Formula & Symmetry & Case & Functional & Driving force to decompose in water at pH 12.5 and 1.23 V [eV per atom] & Share of its atoms other than O and H that dissolve or leave as gas at pH 12.5 and 1.23 V [%] & Volume of the solids with oxygen that it turns into at pH 12.5 and 1.23 V, over its own \\
\hline
CuMn$_{2}$O$_{5}$(OH) & Pmn2$_{1}$, no. 31 & pH: 12.5 & a Pourbaix diagram (r²SCAN+rVV10, with tabulated energies of ions and oxides) & 0.03 & 0.0 & 0.9 \\